[r²SCAN+rVV10] SnSe [P3m1, #156]: atomic volume = 30.4 A^3/atom; vs measured: SnSe (Fm-3m): volume 27.27 Å³/atom (diffraction)
[HSE06] La₃LuO₆ [P3m1, #156], at 10 GPa: computed smallest valence-to-conduction band gap at the same k-point = 5.455 eV
[PBEsol] zinc-blende BAs, +2% uniaxial strain along [001] (remark: without LO-TO splitting): ω_max(Γ) = 684 cm^-1; vs measured: unstrained BAs (zinc blende, F-43m): highest zone-centre phonon 697.7 cm⁻¹ (single crystal, Raman spectroscopy)
[LDA] chalcopyrite ZnSnAs2 [I-42d] (remark: doubtful: it includes the strain energy of another functional's geometry): enthalpy of formation = -0.14 eV atom⁻¹; vs measured: formation enthalpy -58.6 kJ/mol
[rigid-ion Morse (force field)] Mg₅ZnO₆ [P6̄m2, #187], at 8 GPa: atomic volume = 10.6 A^3/atom
[MS-PBEl] ZrNi₂As₂ [I4/mmm, #139]: density of states N(E) averaged over approximately E_F ± 0.2 eV = 0.502 states/eV per atom
[LDA] ordered PbSe₀.₅S₀.₂₅Te₀.₂₅ [Pm, #6] (remark: doubtful: it relaxed to a cell whose proportions differ from the given one's by over 8%): lowest optical-branch frequency at the BZ center (negative for an imaginary mode) = -32.06 cm^-1
[PBEsol] AgCu [P4/mmm, #123]: Debye temperature derived from elastic moduli = 287.9 K
[r²SCAN+rVV10] Ir2Te [P63/mmc]: density of states N(E) averaged over approximately E_F ± 0.2 eV = 0.840 states/eV per atom
[HSE06] SrTiF6 [Fm-3m], on the lattice of SrSnF6: computed smallest valence-to-conduction band gap at the same k-point = 7.015 eV
[r2SCAN] Zr₃Sc₃Ru₂Pd₄ [I4/mmm, #139]: unit-cell edge length a = 4.605 Å, unit-cell edge length c = 20.10 Å, ρ = 8.075 g cm⁻³, average nearest-neighbor distance ⟨d_NN⟩ = 2.829 Å, shortest Sc–X distance (X in the first shell) = 2.816 Å, maximum distance from Sc to its first-shell neighbors = 3.405 Å
[LAK] FeB-type HfSi [Pnma], +1% biaxial strain in the (100) plane: density of states N(E) averaged over approximately E_F ± 0.2 eV = 0.198 states/eV per atom
[r2SCAN] TiSiC₂ [P4̄m2, #115], +0.8% uniaxial strain along [100]: lowest optical-branch frequency at the BZ center (negative for an imaginary mode) = 274.3 cm^-1, average κ_L at 300 K = 100.9 W/m-K, lattice thermal conductivity perpendicular to the c axis at 300 K = 117.5 W/m-K, lattice thermal conductivity in the c direction at 300 K = 67.77 W/m-K, mean κ_lat of the monoisotopic crystal at T = 300 K = 112.1 W/m-K
[MACE-MPA-0 (machine-learned potential)] YSc₂In₂N₅ [Cm, #8], +4.5% biaxial strain in the (001) plane, other dimensions held: energy relative to the unstrained structure = 56.59 meV per atom, average of the two in-plane principal stresses (tension taken as positive) = 13.86 GPa
[PBEsol+DMFT] güggenite (MgCu₂O₃): computed band gap = 2.48 eV; vs measured: band gap 1.0 eV
[rev-vdW-DF2] BaH₂CdO₂Cl₂ [P3m1, #156]: computed band gap = 2.82 eV
[evGW0@r²SCAN] SrMg2F6 [P-31m]: computed band gap = 11.94 eV
[r2SCAN] Mg₆La₄CuAg [Fmm2, #42]: lowest optical-branch frequency at the BZ center (negative for an imaginary mode) = 18.35 cm^-1
[N12] PbCd₂Se₃ [Imm2, #44]: relative permittivity ε_r (electronic contribution, averaged over directions) = 7.295, long-wavelength index of refraction (isotropic average) = 2.701
[r2SCAN] NbZn₂ [Immm, #71], on the lattice of NbPd2: average nearest-neighbor distance ⟨d_NN⟩ = 2.750 Å, mean Zn-site bond distance (CN = 12) = 2.800 Å
[PBEsol] CsPbBr₃ [Cmcm, #63], +2.4% biaxial strain in the (010) plane: atomic volume = 37.3 A^3/atom; vs measured: unstrained CsPbBr3 (Pnma): volume 39.66 Å³/atom (293 K, diffraction)
[r2SCAN] MoIr2Si2 [P-3m1]: density of states N(E) averaged over approximately E_F ± 0.2 eV = 0.666 states/eV per atom, Drude plasma energy ħω_p averaged over directions = 5.970 eV, ab-plane unscreened plasma frequency = 6.146 eV, free-carrier plasma energy in the c direction = 5.601 eV, direction-averaged ρλ = 8.934 10⁻¹⁶ Ω m², ab-plane ρ × λ = 8.403 10⁻¹⁶ Ω m²
[r2SCAN] HfAgGa₂ [P4/mmm, #123]: density of states N(E) averaged over approximately E_F ± 0.2 eV = 0.297 states/eV per atom, average Fermi velocity = 7.668 10⁵ m/s
[LDA] Ir₂RhZn [I4̄m2, #119]: atomic volume = 13.5 A^3/atom
[WC] NaBiO₂ [C2/c, #15]: computed band gap = 1.00 eV
[BEEF-vdW] Mo₂WTiSi₄ [Pmm2, #25]: enthalpy of formation = -0.24 eV atom⁻¹
[r2SCAN] TaWTi₂Si₄ [Pmm2, #25]: unit-cell edge length a = 3.022 Å, b = 8.057 Å, unit-cell edge length c = 4.943 Å, ρ = 7.905 g cm⁻³, average nearest-neighbor distance ⟨d_NN⟩ = 2.612 Å
[LDA] Hg2C2P3N [P21]: computed band gap = 1.00 eV
[PBEsol] hexagonal Li₃Sb [P6₃/mmc, #194]: enthalpy of formation = -0.64 eV atom⁻¹
[r2SCAN] CdZn₂PBr₃ [Pm, #6]: static ε_r = 8.4
[LDA] post-perovskite CaSnO₃: computed smallest valence-to-conduction band gap at the same k-point = 2.881 eV
[PBEsol] CdIn₂PbO₆ [R3, #146] (remark: doubtful: the gap is so narrow that the bands may be inverted): electron effective mass m* = 0.11 m₀